Calculated properties

Crystal & Symmetry & Case & Method & Remark & Result & measured \\
\hline
BiLa$_{2}$Cs & No. 139 & without spin polarization & DFT (PBE) & - & formation energy from the elements -0.44 eV per atom & - \\
GeO$_{5}$S & No. 15 & H interstitial defect (H$_{i}$) & r2SCAN, against HSE06's band edges & - & H$_{i}$ donor level below the CBM 1.24 eV; energy of the defect's acceptor level (E$_{VBM}$ = 0) 5.56 eV; depth of the defect's deepest level from the nearer band edge 1.24 eV & - \\
ZnTe with 10^18.02 copper dopant atoms per cubic centimetre, synthesized at 550 °C with the anion share set to 1 & - & - & VASP (PBEsol with hybrid band edges) & - & log10 of the free hole concentration p in cm⁻³ 17.51; acceptor energy level 0.109 eV; base-10 logarithm of the compensating charge per cubic centimeter 15.08; supersaturation in energy terms -0.212 eV & - \\
CuFe2S6 & P21/c & - & r2SCAN+rVV10 & - & total magnetic moment per atom 0.00 μB per atom & - \\
TaNa$_{3}$Te$_{4}$ & No. 217 & - & r2SCAN+rVV10 & - & density ρ 5.00 g cm⁻³; E$_{coh}$ 3.46 eV per atom & - \\
Pt on BO$_{2}$-terminated BaZrO$_{3}$ under −2% strain with Ti in the oxide surface region and Ru as the first metal layer & - & - & our DFT code (PBEsol) & - & EOT of the interfacial dead layer 0.480 Å of SiO₂; work of separation (WoS) 3.92 J/m^2 & - \\
SnGeO4 & P21/c & - & r2SCAN+rVV10 & - & cell volume per atom 10.6 A^3/atom & - \\
system of composition GeF$_{2}$ClI & - & - & VASP (PBE-MBD) & - & E$_{lat}$ 45.3 kJ/mol & - \\
Cs6PdS2 & P-31m & - & r2SCAN+rVV10 & - & cell volume per atom 44.6 A^3/atom & - \\
Ge: the Ge(001) surface with 1 O, 2 P and 2 H added, structure ecec07 & - & - & DFT (r2SCAN) & - & energy relative to the initial configuration -3.70 eV & - \\
Al$_{3}$AuLa & No. 107 & (112) surface plane & DFT (PBE) & - & surface formation energy 1.11 J/m^2 & - \\
Al$_{4}$Cs$_{6}$O$_{9}$ & No. 166 & - & DFT (r2SCAN) & - & total magnetic moment per atom 0.00 μB per atom & - \\
Ir$_{3}$PmSi$_{2}$ & No. 74 & - & DFT (r2SCAN) & - & density ρ 13.24 g cm⁻³; energy above the convex hull of competing phases 16 meV atom⁻¹; DOS at the Fermi level 0.22 per eV per atom & - \\
Ca3Sb4O13 & R3m & - & DFT (r2SCAN) & - & density ρ 4.92 g cm⁻³; E$_{coh}$ 4.78 eV per atom & - \\
AgLiF$_{6}$ & No. 163 & - & r2SCAN+rVV10 & - & density ρ 3.87 g cm⁻³; energy above the convex hull of competing phases 28 meV atom⁻¹; E$_{coh}$ 2.71 eV per atom & - \\
Mo$_{4}$W$_{2}$K$_{3}$As$_{6}$ & No. 139 & (001) surface plane & DFT (r2SCAN) & - & work function φ 1.51 eV & - \\
niobium oxide diiodide & No. 5 & - & r2SCAN+rVV10 & - & formation energy from the elements -1.47 eV per atom & - \\
Cu$_{3}$I$_{2}$Cl & No. 164 & - & hybrid DFT (HSE06) & - & calculated bandgap energy 2.36 eV & - \\
SnAg$_{2}$BaS$_{4}$ & No. 23 & - & r2SCAN+rVV10 & - & total magnetic moment per atom 0.00 μB per atom & - \\
4H-SiC, doped with 10^17 cm⁻³ Al, grown at 1700 °C with anion share 1 and 10^−1 bar of hydrogen, annealed at 1200 °C & - & - & VASP (PBEsol with hybrid band edges) & hydrogen from H2 or its compound with the anion, whichever gives it the lower chemical potential & log10 of the free hole concentration p in cm⁻³ 15.26; base-10 logarithm of the compensating charge per cubic centimeter 12.89; supersaturation in energy terms -1.66 eV & - \\
Ru$_{2}$Ni$_{6}$Th$_{2}$P & No. 38 & (010) surface plane & RPBE & - & energy of nitrogen adsorption with the revised Perdew–Burke–Ernzerhof (RPBE) functional -1.27 eV & - \\
Au$_{5}$K & No. 191 & - & DFT (r2SCAN) & - & density ρ 13.26 g cm⁻³; E$_{coh}$ 3.24 eV per atom; DOS at the Fermi level 0.221 per eV per atom & - \\
AuPtZr & No. 62 & O interstitial defect (O$_{i}$) & DFT (PBEsol) & - & E$_{b}$ of one added O atom 1.16 eV; ΔV on adding one O atom 9.3 Å3; change in the cell's net magnetic moment due to a single oxygen interstitial 0.00 Bohr magnetons & - \\
Ru$_{2}$MoZr & No. 139 & (101) surface plane & r2SCAN+rVV10 & - & surface formation energy 2.46 J/m^2 & - \\
low quartz (silicon dioxide) & - & - & evGW0 from r2SCAN & - & evGW0 direct band gap 10.46 eV & SiO2 (P42/mnm): optical gap 8.75 eV (single crystal, 290 K, optical absorption threshold) \\
Ir$_{2}$Sc & No. 194 & - & DFT (r2SCAN) & - & density ρ 14.39 g cm⁻³; energy above the convex hull of competing phases -35 meV atom⁻¹; E$_{coh}$ 6.94 eV per atom; DOS at the Fermi level 0.34 per eV per atom & - \\
ZnTe doped to 10^19.43 cm⁻³ with arsenic, grown at 1000 °C in 10^0 bar of hydrogen with the anion chemical potential a fraction 0.3 of the way from the anion-poor to the anion-rich limit, and subsequently annealed at 700 °C & - & - & VASP (PBEsol) & - & log10 of the free hole concentration p in cm⁻³ 19.44; supersaturation in energy terms -0.559 eV & - \\
yttrium disilicide & No. 191 & - & DFT (PBE) & - & total magnetic moment per atom 0.00 μB per atom & - \\
NiO/MgO/MgO/Ag(100) slab compressively strained by 0.5% & - & - & VASP (PBE+U) & - & work function Φ 3.65 eV; ordering energy E$_{order}$ 49.1 meV; work of separation (WoS) 0.393 J/m^2 & - \\
crystal of silicon grown at 900 °C with boron impurities at a density of 10^20.25 cm⁻³ & - & - & VASP (PBEsol) & - & log10 of the free hole concentration p in cm⁻³ 20.25; supersaturation in energy terms 0.189 eV & - \\
half-Heusler titanium cobalt antimonide & No. 216 & (110) surface plane, without spin polarization & r2SCAN+rVV10 & - & valence band maximum below the vacuum level 4.49 eV & - \\
NaKPo$_{2}$ & No. 194 & - & r2SCAN+rVV10 & - & density ρ 5.04 g cm⁻³; energy above the convex hull of competing phases 92 meV atom⁻¹; E$_{coh}$ 2.47 eV per atom & - \\